According to PBE, Mg2PBr (P3m1) (-1.2% biaxial strain in the (0001) plane) (remark: without LO-TO splitting) has a highest phonon wavenumber at q = 0 (without LO–TO splitting) of 328 cm-1. At the PBEsol level, PbSrSn2O6 (#123) (remark: without LO-TO splitting) shows a highest phonon wavenumber at q = 0 (without LO–TO splitting) of 736 cm-1. According to PBE+D3(BJ), CuBi2 (I4/mmm) (remark: without LO-TO splitting) has a highest phonon wavenumber at q = 0 (without LO–TO splitting) of 108 cm-1. According to revPBE, BaBe3O4 (#190) (remark: without LO-TO splitting) has a highest phonon wavenumber at q = 0 (without LO–TO splitting) of 907 cm-1. At the MACE-MPA-0 (machine-learned potential) level, KLiNb2O6 (#146) (remark: without LO-TO splitting) shows a highest phonon wavenumber at q = 0 (without LO–TO splitting) of 864 cm-1. According to PBEsol, Rb4ZrSe4 (#215) (remark: without LO-TO splitting) has a highest phonon wavenumber at q = 0 (without LO–TO splitting) of 272 cm-1. According to PET-OMat-S (machine-learned potential), Ti2NbPt (#225) (remark: without LO-TO splitting) has a highest phonon wavenumber at q = 0 (without LO–TO splitting) of 241 cm-1. At the GFN1-xTB (tight binding) level, vanadium(III) nitride (#194) (remark: without LO-TO splitting) shows a highest phonon wavenumber at q = 0 (without LO–TO splitting) of 384 cm-1. According to r²SCAN, B1 silver monobromide (+1% (111) biaxial strain) (remark: without LO-TO splitting) has a highest phonon wavenumber at q = 0 (without LO–TO splitting) of 82 cm-1. In the lab, unstrained AgBr (Fm-3m) shows a highest zone-centre phonon of 85 cm⁻¹ (25 K, far-infrared reflection). At the r²SCAN level, TaGe2 (I4/mmm) (at 3 GPa) (remark: without LO-TO splitting) shows a highest phonon wavenumber at q = 0 (without LO–TO splitting) of 231 cm-1. At the PBE level, tungsten mononitride (#186) (-3.6% (0001) biaxial strain) (remark: without LO-TO splitting) shows a highest phonon wavenumber at q = 0 (without LO–TO splitting) of 738 cm-1. According to PBE, L10 PdHg (+4.5% (001) biaxial strain) (remark: without LO-TO splitting) has a highest phonon wavenumber at q = 0 (without LO–TO splitting) of 141 cm-1.